Computed values

DFT (r2SCAN) run on Sc₅Si₆ in Cmmm finished: magnetic moment = 0.00 μ_B/atom
the Boltzmann equation for a metal (r2SCAN, scaled by Ziman's formula, with PBEsol's spin-orbit correction) run on Sc3HfN4 in Pm-3m, spin-orbit: if heavy finished: phonon-limited electrical resistivity at 77 K from the Ziman formula = 0.61 μΩ-cm
hybrid DFT (HSE06) run on Te₃Se₃ in R3̄ finished: calculated Eg (direct) = 1.52 eV, calculated SOC-corrected band gap = 1.43 eV [measured: Se0.5Te0.5 (alloy, P3121): optical gap = 0.75 eV (approximate, nominal composition, optical absorption)]
r2SCAN, from the Fermi surface run on Lu3HfN4 in Cmmm finished: direction-averaged plasma frequency = 5.28 eV
DFT (r2SCAN) run on ZrCoSb in P6₃mc finished: phonon mean-free-path at a normalised accumulated thermal conductivity of 0.5 at room temperature (Peierls–Boltzmann equation, r²SCAN) = 33.2 nm, Γ_4ph/Γ_total of heat-carrying phonons at room temperature (r2SCAN, BTE) = 4.0 %
r2SCAN+U run on Cs₅Tl₃Ni₈Cr₁₂O₄₈ in P1 finished: shear elastic modulus = 36 GPa, E-modulus = 89 GPa
r2SCAN+rVV10 run on Ba₂HgTaO₆ in R3̄ finished: formation energy per atom = -2.52 eV/atom
DFT (r2SCAN) run on Ni₂Cu₃ in C2/m finished: bulk modulus = 184 GPa
DFT (r2SCAN) run on Li₂MgAg in Fm3̄m finished: formation energy per atom = -0.11 eV/atom
strained cells' stresses (r2SCAN) run on PaCoGe in F4̄3m, temperature: 900, bands: hse06, carriers: holes, doping: 19 finished: AMSET input longitudinal modulus = 229 GPa
r2SCAN+U run on TiO2-OI in Pbca finished: volume = 9.3 Å³/atom [measured: volume = 10.72 Å³/atom (diffraction)]
r2SCANh run on ZnBe(CN₂)₂ in I4̄2d finished: magnetic moment = 0.00 μ_B/atom
DFT (r2SCAN) run on Mg₂RhSi₂ in C2/m finished: 300 K resistivity of 8-nm-wide square nanowires from r2SCAN, corrected for spin-orbit interaction where applicable = 24.4 μΩ-cm, Drude relaxation time at room temperature (r2SCAN, with any spin-orbit correction) = 13.6 fs, ρph(77 K) from Ziman's formula (r2SCAN, with any SOC correction) = 2.77 μΩ-cm, r2SCAN plasma energy including any spin-orbit correction = 4.06 eV, temperature coefficient of the phonon-limited resistivity at room temperature (r2SCAN, with any spin-orbit correction) = 0.388 % per K, maximum-to-minimum directional resistivity ratio from r2SCAN with any spin-orbit coupling correction = 2.78
DFT (r2SCAN) run on Ac₅Pb₃Ge(101̄1) surface in P6₃/mcm finished: work function = 2.98 eV
DFT (r2SCAN) run on yttrium(III) sulfide in Pnma finished: shear elastic modulus = 45 GPa, E-modulus = 113 GPa
DFT (r2SCAN) run on RbTlEr₄Ta₂W₄O₂₄ in P1̄ finished: formation energy per atom = -2.90 eV/atom
r2SCANh run on Si₂P₂Se in Imm2 finished: formation energy per atom = -0.26 eV/atom
a thermal average over PBEsol's bands (fitted to HSE06's, with spin-orbit coupling) run on Cd₂InAsS₂ in Imm2, carriers: electrons finished: electron conductivity mass m*c from the HSE06 band structure = 0.120 m_e
r2SCAN+rVV10 run on Na₆BP(PO₄)₂(010) surface in Imm2 finished: surface energy γ = 0.14 J/m²
r2SCAN+D4 run on BiAsO₃(001) surface in P2₁/c finished: E_vac − E_VBM = 5.71 eV
hybrid DFT (HSE06) run on Mn₅TiO₁₂ in Cmmm finished: calculated VBM–CBM gap = 1.83 eV
HSE06+D3 run on AlSBr in Pna2₁ finished: calculated Eg (direct) = 4.94 eV, crystallographic density Dx = 2.83 g/cc, decomposition energy (negative if stable) = 166 meV per atom
harmonic phonons in HSE06 (as a correction to r2SCAN's) run on zircon-type scandium vanadate, element: V finished: lowest zone-center optical phonon frequency (HSE06, imaginary shown as negative) = 117 cm^-1, ω_max(Γ) (HSE06, no LO-TO splitting) = 963 cm^-1, phonon ω_min over cell-doubling q (HSE06, < 0 if imaginary) = 78 cm^-1, frequency of the most unstable phonon mode in HSE06 (negative, or 0 if all modes are stable) = 0 cm^-1, maximum phonon frequency (HSE06) = 1005 cm^-1, HSE06 mean phonon frequency ⟨ω⟩ = 405 cm^-1 [measured: highest zone-centre phonon = 914.2 cm⁻¹ (powder, Raman)]
DFT (r2SCAN) run on Sc₇O₈ in Fm3̄m finished: 300 K resistivity of 8-nm-wide square nanowires calculated with the r²SCAN functional = 42.1 μΩ-cm
DFT (r2SCAN) run on ZrAg₂(110) surface in I4/mmm finished: surface energy γ = 1.35 J/m²
r2SCAN+U run on FeGeO3(OH) in Pm finished: maximum magnetic moment on an individual atom = 3.95 μ_B, saturation magnetisation μ_0M_s = 0.00 T, magnetic energy difference ΔE = E_other − EFM (lowest-energy other order) = -25 meV per magnetic atom
Boltzmann equation in r2SCAN+rVV10 run on orthorhombic antimony triselenide in Pnma, temperature: 300 finished: average lattice thermal conductivity at room temperature from the Boltzmann transport equation with r2SCAN = 1.00 W/(m·K), 300 K lattice thermal conductivity (LTC) in the lowest-κ direction from r2SCAN Boltzmann transport calculations = 0.42 W/(m·K), anisotropy factor κ_lat(max)/κ_lat(min) at room temperature from the BTE with the r2SCAN meta-GGA = 4.42, mean relative spectral width of the phonon modes at room temperature from Boltzmann transport theory at the r²SCAN level = 4.91 %, off-diagonal share of the lattice thermal conductivity at room temperature from r2SCAN Boltzmann transport = 19.67 % [measured: thermal conductivity = 1 W/(m K) (300 K)]
DFT (r2SCAN) run on Be₂B₂O₅ in Cm finished: shear elastic modulus = 135 GPa, E-modulus = 326 GPa
r2SCAN+rVV10 run on In₃SbTe₃ in Cm finished: bulk modulus = 27 GPa
Boltzmann transport at a constant relaxation time (r2SCAN's bands fitted to HSE06's, with spin-orbit coupling) run on ZnAl2SnN4 in I-4, temperature: 600, bands: hse06, doping: 21 finished: p-type power factor maximised over carrier concentration at 600 K for a 10 fs scattering time = 80.2 μW/(cm K²), p-type PF_max (best axis, 600 K, τ = 10 fs) = 85.3 μW/(cm K²), p-type power factor anisotropy at 600 K (best-axis peak over worst-axis value at the same doping) = 1.2
DFT (r2SCAN) run on SrRh2P2 in I4/mmm finished: crystallographic density Dx = 6.40 g/cc, crystal binding energy relative to isolated atoms = 4.94 eV/atom, DOS(EF) = 0.561 per eV per atom
r2SCAN+rVV10 run on Sr₃PbTe₄(110) surface in Pm3̄m finished: surface energy γ = 0.56 J/m²